First-principles data

Crystal, Space group, Case, Theory, Calculated band gap [eV], expt.
KCu3S2, C2/m, -, r2SCAN0, 2.46, "band gap = 1.46 eV (powder, UV-vis absorption)"
chalcopyrite ZnGeP₂, -, -, LAK, 1.84, "band gap = 2.0 eV (single crystal, absorption edge and electroreflectance)"
cubic Fe₂GeO₄, Fd3̄m, after r2SCAN+U structural relaxation, r2SCANh, 1.56, "optical gap = 2.3 eV (spinel, single crystal, approximate, optical absorption edge)"
wurtzite AgI, -, cell and ions relaxed in r2SCAN+rVV10, r2SCAN0, 3.48, band gap = 2.8 eV